Simulation summary

- rutile VO2: HSE06 largest spin moment on one atom 0.828 μB
- CdMnSeTe (Cm): LDA largest spin moment on one atom 4.173 μB
- Dy2Hf2O7 pyrochlore: PBEsol largest spin moment on one atom 4.820 μB
- lithium niobium osmium oxide Li2NbOsO6 (R3), (0001) plane strained biaxially by -2.4%: r²SCAN largest spin moment on one atom 2.075 μB
- MnSeO4 (Cmcm), ferromagnetic: MS2 largest spin moment on one atom 4.499 μB [observed: MnSeO4 (α, NiSO4 type, Cmcm): ordered moment 4.76 μB (for Mn, 5 K, neutron diffraction)]
- titanium thallium nickel oxide Ti3TlNi4O12 (R-3): PBE+U largest spin moment on one atom 1.770 μB
- MnPS3 (C2/m): r²SCAN largest spin moment on one atom 4.252 μB [observed: ordered moment 4.43 μB (monoclinic layered, antiferromagnetic, for Mn, neutron powder diffraction)]
- Y6MnCoSn intermetallic (Immm): PBE largest spin moment on one atom 1.250 μB
- Hf10MnSn7 intermetallic (P-31m): PBE largest spin moment on one atom 0.000 μB
- Cr2OSeBr2 (Pmm2): optB88-vdW largest spin moment on one atom 3.256 μB
- sodium calcium manganese fluoride NaCaMnF6 (C2/c): r²SCAN largest spin moment on one atom 3.740 μB
- CaMn3Ir4O12 (Im-3): r²SCAN largest spin moment on one atom 3.940 μB
- Fe3SO6 (R3): HSEsol largest spin moment on one atom 4.017 μB
- magnesium nickel fluoride MgNiF4 (Cmmm): PBE largest spin moment on one atom 1.704 μB
- NaNiAs3O9 (P-6c2): PBE+U largest spin moment on one atom 1.820 μB
- Co2VO3F3 (Pmn2_1): r²SCAN largest spin moment on one atom 2.690 μB
- WMoZn12 (R-3m): PBE largest spin moment on one atom 0.131 μB
- strontium hafnium ruthenium oxide Sr2HfRuO6 (I4/m), shear strain of +1.12% between the [110] and [001] directions: PBE largest spin moment on one atom 1.402 μB
- bismuth iron aluminum oxide Bi2FeAlO6 (R3), under uniaxial strain of -0.5% in the [0001] direction: PBE (remark: not the ground state) largest spin moment on one atom 4.134 μB
- NiV2O3F6 (Cc): PBE+U largest spin moment on one atom 1.830 μB
- CaAlMn2Bi4 intermetallic (Pmm2), constrained to the CaMgMn2Bi4 lattice: r²SCAN largest spin moment on one atom 3.972 μB
- potassium strontium cobalt oxide KSrCoO3 (Cmce): PBE+U largest spin moment on one atom 2.870 μB
- vanadium selenide VSe2, nanosheet, constrained to the MoSe2 lattice: PBEsol largest spin moment on one atom 0.905 μB
- SrVGe3O9 (P-6c2): r²SCAN largest spin moment on one atom 0.990 μB
- KFeCl4 (P21/c), spins alternating (010) planes: PBEsol largest spin moment on one atom 3.721 μB, energy relative to the ferromagnetic start -4.82 meV per Fe atom
- strontium iron oxide SrFe4O7 (C2/c): r²SCAN largest spin moment on one atom 3.920 μB
- Nb3VO8 (Cmmm), -2% uniaxial strain along [010]: HSE06 (remark: not the ground state; doubtful: the result may have an error that comes from the set-up or the analysis) largest spin moment on one atom 1.813 μB
- manganese iridium phosphide Mn3IrP (P-4m2): HSE06 largest spin moment on one atom 4.100 μB
- RbFeSe2O8 (P321): r²SCAN largest spin moment on one atom 4.170 μB
- Ta2FeC2 (P4/mbm): PBE largest spin moment on one atom 1.730 μB
- barium chromium arsenide Ba3CrAs3 (Cmce): PBE largest spin moment on one atom 2.900 μB
- MgMnSe2 (P-4m2): HSE06 largest spin moment on one atom 4.362 μB